When bulk CuGaO2 (Pna21) is measured, the band gap is 1.47 eV (powder, diffuse reflectance absorption edge). The (11-20) face of 2H-CuGaO2 [P63/mmc] (5.9 Å thick layer) was studied in GGA-PBEsol, where its computed E_g (direct) equals 0.818 eV.